First-principles data

AuCu3-type YSn3 (space group Pm-3m) | DFT (LDA) | electronic density of states near the Fermi level (within about 0.4 eV): 0.500 states/eV per atom
A15 W3Si | PET-OMAD-S (machine-learned potential) | volume per atom: 14.7 A^3/atom
ordered Ba0.5Sr0.5Mg2Sb2 (space group #12) | DFT-PBEsol | average bond length from Ba to its 6 closest atoms: 3.436 Å | average bond length from Sr to its 6 closest atoms: 3.403 Å
cubic Li2S, uniaxially strained by -2% along [111] | DFT (LDA) | theoretical smallest direct gap: 4.153 eV
hexagonal La2O3 (space group P-3m1), -1.2% uniaxial strain along [0001] | PBE0@PBE | theoretical smallest direct gap: 6.563 eV [expt.: La2O3 (C-form, Ia-3): optical gap 5.6 eV (film, onset of strong absorption, UV absorption edge)]
AlSrGeH (space group #156), biaxially strained by -1% in the (0001) plane | DFT-PBEsol | elastic stiffness constant C13: 24.88 GPa | elastic stiffness constant C33: 63.78 GPa | elastic stiffness constant C44: 44.02 GPa | E_strained − E_unstrained: 1.988 meV/atom | half-trace of the in-plane stress tensor (compression negative): -1.719 GPa | isotropic Poisson ratio (VRH): 0.193
Ir3Mo (space group #187) | DFT-PBE | volume per atom: 14.7 A^3/atom [expt.: Ir3Mo (P63/mmc): volume 14.29 Å³/atom (diffraction)]
rhombohedral Sb, biaxially strained by -2% in the (10-10) plane | DFT-r2SCAN (remark: doubtful) | electronic density of states near the Fermi level (within about 0.2 eV): 0.068 states/eV per atom | ⟨ρλ⟩ (orientational average): 88.51 10⁻¹⁶ Ω m²
B2 PdCu | DFT-r2SCAN | elastic stiffness constant C44: 98.95 GPa | unscreened plasma energy averaged over polarisation directions: 5.991 eV | ⟨ρλ⟩ (orientational average): 9.662 10⁻¹⁶ Ω m² | isotropic Poisson ratio (VRH): 0.367
Al5TaNbTi (space group #123) | DFT-PBEsol (remark: without LO-TO splitting) | highest Γ-point phonon frequency: 330 cm-1
Nb2CuRu (space group #123) | DFT-PBE | electronic density of states near the Fermi level (within about 0.2 eV): 0.792 states/eV per atom | avg. Fermi velocity vF: 3.342 10⁵ m/s
4H hexagonal Ag, at p = 2.5 GPa | SCC-DFTB (tight binding) | electronic density of states near the Fermi level (within about 0.2 eV): 0.340 states/eV per atom | avg. Fermi velocity vF: 11.37 10⁵ m/s